VWC (Pmn21) by PBEsol -> average volume per atom 12 A^3/atom
NbWMo2S8 (Imm2) by PBE+D3(BJ) -> average volume per atom 18 A^3/atom
SnGe3Se2Te2 (Pm) by LDA -> average volume per atom 25 A^3/atom
NiCu7 (Cmmm), P = 4 GPa by EAM (force field) -> average volume per atom 11 A^3/atom
NaAgO (F-43m) by SevenNet-l3i5 (machine-learned potential) -> average volume per atom 15 A^3/atom; vs expt.: NaAgO (I-4m2): volume 17.37 Å³/atom (diffraction)
Na3F2Cl (Immm), Imm2 order by PET-MAD-S 1.6 (machine-learned potential) -> average volume per atom 16 A^3/atom
AuVTe2 (P-3m1) by PET-OMat-S (machine-learned potential) (remark: not the ground state) -> average volume per atom 24 A^3/atom
BaSc2TiO6 (R32) by r2SCAN -> average volume per atom 13 A^3/atom
R-MnO2, biaxially strained by +3% in the (001) plane by SevenNet-l3i5 (machine-learned potential) -> average volume per atom 11 A^3/atom; vs expt.: unstrained MnO2 (Pnma): volume 9.96 Å³/atom (diffraction)
InVCSn (P3m1), P = 1.5 GPa by PBEsol -> average volume per atom 19 A^3/atom
cotunnite (PbCl2) (Pnma), ε_[100] = +1.6%, uniaxial by SevenNet-l3i5 (machine-learned potential) -> average volume per atom 28 A^3/atom; vs expt.: unstrained PbCl2 (Pnma): volume 25.91 Å³/atom (diffraction)
TaIrSi2 (Pmn21) by PBE -> average volume per atom 15 A^3/atom